Computed values

When LiLa2FeO6 in R-3, rhombohedral (-3% (11-20) biaxial strain, out-of-plane dimension fixed) is calculated with r2SCAN+rVV10 (remark: not the ground state; doubtful), the hole effective mass m_h* harmonically averaged over directions is 1.170 m_0.
When MgMoN2 in R-3m, rhombohedral is calculated with PBEsol, the DOS within ~0.2 eV of E_F is 0.315 states/eV per atom, the ⟨v_F⟩ is 4.468 10⁵ m/s, the polycrystalline shear modulus in the Voigt-Reuss-Hill approximation is 153.5 GPa, the Hill Young's modulus E_H is 380.7 GPa, the single-crystal elastic constant C11 is 470.6 GPa and the single-crystal elastic constant C12 is 112.9 GPa.
When YGa3 in Pm-3m is calculated with HISS, the theoretical band gap is 0.00 eV.
When HfCuF6 in P-3, trigonal is calculated with HSE06, the theoretical band gap is 1.92 eV.
When RhGe2 in Fm-3m, cubic is calculated with r2SCAN, the enthalpy of formation is -0.29 eV per atom.
We ran PBEsol on Mn2Ga5 in P4/mbm, tetragonal (+2.4% (110) biaxial strain) (remark: doubtful) and found that its strain energy is 12.90 meV/atom.
We ran r2SCAN+D3(BJ)-ATM on C6Cl2N4S2 in P21/c (at 4 GPa) and found that its atomic volume is 13.1 Å^3/atom. Experimentally, C6Cl2N4S2 (P21/c) at ambient pressure has a volume of 15.53 Å³/atom (293 K, diffraction).
We ran HSE06+D3 on CO2 in Pa-3, cubic (pressurized to 2 GPa) and found that its lowest ω_opt(Γ) (< 0 if imaginary) is 88.38 cm⁻¹.